When a neutral vacant vanadium site ($\mathrm{Va_{V}}$) in V$_{3}$Pd$_{4}$ [#191] (28 atoms per supercell) is calculated with r²SCAN, the mean radial shift ⟨Δr⟩ of the defect's first neighbours (negative if inward) is -0.038 angstrom and the largest displacement of a host atom is 0.175 angstrom.

We ran PBEsol on the (100) face of ordered PdSe$_{0.5}$S$_{1.5}$ [#4] (17.3 Å slab) and found that its density of states N(E) averaged over approximately E$_{F}$ ± 0.2 eV is 0.252 states/eV per atom.

When Te substituting for As in Ga4NPAs2 [Amm2] (1 in 8) is calculated with PBEsol, the density of states N(E) averaged over approximately E$_{F}$ ± 0.4 eV is 0.088 states/eV per atom.

When Ti$_{2}$W$_{2}$AlC$_{3}$ [#186] is calculated with r²SCAN, the E$_{f}$ is -0.58 eV/atom.

When neutral H in an interstitial position ($\mathrm{H_{i}}$) in CsKSeF$_{6}$ [#149] (27 atoms per supercell) is calculated with HSE06, the computed largest E$_{g}$ near the Fermi energy is 5.055 eV, the computed occupied-unoccupied gap is 5.055 eV, the M$_{tot}$ per cell is 1 μ_B and the maximum site-projected spin moment is 0.384 μ_B.

We ran r²SCAN on an As-on-Si substitution (AsSi) in Mn$_{2}$IrSi [#216] (1 in every 8 substituted) and found that its density of states N(E) averaged over approximately E$_{F}$ ± 0.4 eV is 0.551 states/eV per atom, its spin polarization near E$_{F}$ is 47.44 %, its M$_{tot}$ per cell is 48.98 μ_B and its maximum site-projected spin moment is 3.907 μ_B.

We ran r²SCAN on a Lu-on-Sc substitution (LuSc) (next to 2 In and 10 Sc) in Sc$_{7}$In [#225] (1 in every 28 substituted) and found that its substitution energy is 0.05 eV.

When a 2D form of WMoS$_{2}$Se$_{2}$ [#12] (3 layers thick) is calculated with r²SCAN (remark: doubtful), the electron affinity (EA) is 3.68 eV.

We ran HSE06 on the (10$\bar{1}$0) face of Sc$_{3}$Ir$_{2}$Co [#164] (3.9 Å slab) and found that its density of states N(E) averaged over approximately E$_{F}$ ± 0.2 eV is 0.357 states/eV per atom, its spin polarization near E$_{F}$ is 12.45 % and its maximum site-projected spin moment is 1.698 μ_B.

When BaMgCuAs$_{2}$ [#119] is calculated with r²SCAN, the cell parameter a is 4.217 angstrom and the c-axis lattice parameter is 12.97 angstrom.

When Pt$_{3}$AuZn$_{2}$ [#123] is calculated with optPBE-vdW, the density of states N(E) averaged over approximately E$_{F}$ ± 0.4 eV is 0.338 states/eV per atom.

When Sc$_{2}$Ni$_{2}$In [#127] is calculated with r²SCAN, the cell parameter a is 7.132 angstrom, the c-axis lattice parameter is 3.332 angstrom, the density is 6.312 g/cc, the mean NN distance is 2.622 angstrom and the shortest interatomic distance is 2.474 angstrom. In experiments on Sc2Ni2In (P4/mbm), a = 7.168, c = 3.332 Å (X-ray powder diffraction).

When Co substituting for Pt in Sr2PtH4 [I4/mmm] (1 in 5) is calculated with PBEsol, the M$_{tot}$ per cell is 1 μ_B.

When a neutral Hf-on-Zr antisite in HfZrNi4 [F-43m] (24-atom cell, from the pure elements) is calculated with PET-OMat-S (machine-learned potential), the formation enthalpy is -0.14 eV.

When the (10-10) surface of Mg3Y3AuCu2 [P-62m] (6.4 Å film) is calculated with HSE12, the computed energy band gap is 0.00 eV.

We ran PBEsol on a Fe-on-Cu substitution (FeCu) in UCu$_{4}$Al$_{8}$ [#139] (1 in every 8 substituted) (remark: doubtful) and found that its cell parameter a is 8.693 angstrom, its c-axis lattice parameter is 5.071 angstrom, its ⟨d$_{NN}$⟩ (dopant site, 10-fold coordination) is 2.545 angstrom and its per-atom volume change ΔV/V$_{0}$ is -0.971 %.

When the (001) face of AgCu$_{3}$In [#2] (18.2 Å slab) is calculated with N12 (remark: doubtful: it includes the strain energy of another functional's geometry), the γ$_{surf}$ is 1.02 J/m2.

When the (10$\bar{1}$0) face of C14 Laves phase ScTc$_{2}$ (4.5 Å slab) is calculated with WC, the computed energy band gap is 0.00 eV. Experiment gives bulk ScTc2 (P63/mmc) a band gap of 0 eV (a metal, no gap).

We ran vdW-DF3-opt1 on a neutral native C interstitial ($\mathrm{C_{i}}$) in Zr$_{3}$Ta$_{4}$C$_{7}$ [#1] (42-atom supercell, referenced to the pure elements) (remark: doubtful: it includes the strain energy of another functional's geometry) and found that its formation enthalpy is 3.72 eV.

We ran SevenNet-l3i5 (machine-learned potential) on ordered Ta$_{0.25}$Nb$_{0.75}$Zn$_{3}$ [#187] and found that its cell volume per atom is 15.9 Å3/atom.

We ran vdW-DF2 on a (100) film of Au2Ag12In5 (about 13 Å thick (on the ordered crystal's own axes), with Sn for the outermost In) and found that its work function φ is 4.58 eV.

We ran r2SCAN+rVV10 on the (110) face of MgZrN$_{2}$ [#141] (11.0 Å slab) and found that its electron affinity (EA) is 2.81 eV.

We ran PBEsol on AuBi$_{2}$Te [#166] (remark: doubtful: it relaxed to a cell whose proportions differ from the given one's by over 8%) and found that its frequency of the lowest Γ-point optical mode (negative values denote imaginary frequencies) is 65.63 cm-1.

We ran MS-B86bl on the (110) face of Y$_{3}$Pd$_{2}$Al [#123] (4.9 Å slab) and found that its density of states N(E) averaged over approximately E$_{F}$ ± 0.2 eV is 0.649 states/eV per atom.

When a Hg-on-Zn substitution (HgZn) in La$_{4}$Pt$_{3}$Zn [#25] (1 in every 4 substituted) is calculated with HISS, the density of states N(E) averaged over approximately E$_{F}$ ± 0.4 eV is 0.616 states/eV per atom.

We ran PET-OMAD-S (machine-learned potential) on the (10$\bar{1}$0) face of SrLa$_{2}$Cu$_{6}$ [#191] (12.8 Å slab) and found that its γ$_{surf}$ is 1.01 J/m2.

When a neutral As interstitial in Ga3BN2As2 [Cm] (32-atom cell, from the pure elements) is calculated with HSE06 (remark: doubtful: it includes the strain energy of another functional's geometry), the formation enthalpy is 3.37 eV.

We ran PET-MAD-S 1.6 (machine-learned potential) on Ba$_{3}$SrTa$_{4}$Ir$_{4}$ [#107] and found that its transverse wave speed c$_{T}$ in a polycrystalline solid is 1.690 km s⁻¹ and its θ$_{D}$ from elastic constants is 183.3 K.

We ran MACE-MPA-0 (machine-learned potential) on HfZrAs$_{2}$S$_{2}$ [#44] and found that its arithmetic mean of the Voigt and Reuss shear moduli is 61.18 GPa, its VRH Young's modulus is 151.5 GPa, its ν (Hill average) is 0.238, its longitudinal wave velocity of the polycrystalline aggregate is 5.071 km s⁻¹, its transverse wave speed c$_{T}$ in a polycrystalline solid is 2.973 km s⁻¹ and its θ$_{D}$ from elastic constants is 365.6 K.

We ran HSE06 on a (100) film of Nb8V2Mo (about 8 Å thick (on the ordered crystal's own axes), with W for the outermost V) and found that its computed energy band gap is 0.00 eV.

We ran r²SCAN on Ir3Al4 [R-3m] and found that its density of states N(E) averaged over approximately E$_{F}$ ± 0.2 eV is 0.405 states/eV per atom.

When the (11$\bar{2}$0) face of Pt$_{3}$Cu [#166] (5.4 Å slab) is calculated with r²SCAN, the mean NN distance is 2.586 angstrom, the height difference between the highest and lowest nuclei in the film is 3.982 angstrom and the shortest interatomic distance is 2.537 angstrom.